Ir4ZnB3 (Pmmm): calculated and measured properties

Volume
- calculated, DFT-PBE: 11.7 Å³/atom
- calculated, DFT-r2SCAN: 11.49 Å³/atom
- measured: 11.44 Å³/atom (diffraction)